Calculated properties

| Compound | Symmetry | System | Method | Volume [Å³/atom] | observed |
|---|---|---|---|---|---|
| Ti3B4 | Immm, orthorhombic | - | PBEsol | 9.5 | - |
| Ga4Pt2ZrHf | Amm2, orthorhombic | at p = 12 GPa | PBEsol | 15.4 | - |
| Sc3YC2S2 | P3m1, trigonal | - | PBEsol | 15.8 | - |
| HfCu2P2 | P-3m1, trigonal | at p = 2 GPa | HSE06 | 15.2 | - |
| MoN (molybdenum mononitride) | Pnma, orthorhombic | - | OFR2 | 10.0 | MoN (P63mc): volume 10.01 Å³/atom (diffraction) |
| ZnN | F-43m, cubic | - | SCAN | 11.6 | - |
| Cu2AuNi | R3m, rhombohedral | - | r2SCAN | 13.0 | - |
| PtSnHfSe6 | Cm, monoclinic | - | rVV10 | 25.0 | - |
| CsWBr6 (cesium hexabromotungstate(V)) | R-3m, rhombohedral | +4.5% (0001) biaxial strain | r2SCAN+SOC | 37.8 | - |
| CuIr | P4/nmm, tetragonal | - | MS0 | 12.6 | - |
| ZnPb2MgSe4 | P-42m, tetragonal | - | HSE06 | 31.7 | - |
| Ag3LiY2Ba2 | I4mm, tetragonal | - | r2SCAN+SOC | 28.9 | - |
| gamma′-Ni3Ti | - | - | GAM | 11.8 | Ni3Ti (P63/mmc): volume 11.67 Å³/atom (diffraction) |
| Zn5S3SeTe | R3m, rhombohedral | +1.5% (10-10) biaxial strain | r2SCAN | 22.3 | - |
| CuNa4KO2Se | P4/mmm, tetragonal | ε_[001] = -3%, uniaxial | PBEsol | 20.2 | - |
| ZrTi2C3 | Immm, orthorhombic | - | HSE06 | 11.0 | - |
| AlBAs2 | P-4m2, tetragonal | ε_[001] = -1.6%, uniaxial | r2SCAN | 18.0 | - |
| Ga3B2NSb4 | R3m, rhombohedral | - | r2SCAN | 20.8 | - |
| ZrHf2Mg3O9 | Cmmm, orthorhombic | - | HSE06 | 13.6 | - |
| Be2Ge2P3Sb | C2, monoclinic | - | PET-OMat-S (machine-learned potential) | 19.6 | - |
| ordered ZnTe0.5S0.5 | P1, triclinic | - | HSE06+D3(BJ) | 23.4 | - |
| Ca4AsSeSCl | I-4m2 | -0.5% uniaxial strain along [100] | PBEsol | 24.3 | - |
| TiGeO4 | P2/c, monoclinic | - | r2SCAN+D3(BJ)-ATM | 9.6 | - |
| Sc2GeSb2Te7 | P-3m1, trigonal | +1% (0001) biaxial strain | SCAN+rVV10 | 31.1 | - |
| In2Ba3As3P | C2, monoclinic | at p = 1 GPa | PET-OMat-S (machine-learned potential) | 31.9 | - |
| Ba4Zn2Sb3P | Cm | - | PBEsol | 32.8 | - |
| WN2 | P-6m2 | -1.2% biaxial strain in the (10-10) plane | WC | 9.3 | unstrained WN2 (R-3m): volume 13.18 Å³/atom (diffraction) |
| AlCuMg | Imma, orthorhombic | at p = 20 GPa | HSE06 | 13.5 | - |
| RhBaO6I | P312, trigonal | - | SCAN+rVV10 | 15.1 | - |
| K2CsSbO4 | I-42m, tetragonal | at p = 5 GPa | PET-OMAD-S (machine-learned potential) | 18.9 | - |
| ordered GaP0.25As0.75 | Pm, monoclinic | - | PET-OMAD-S (machine-learned potential) | 22.0 | - |
| SnSrS3 | R-3c, rhombohedral | - | PBEsol | 23.7 | - |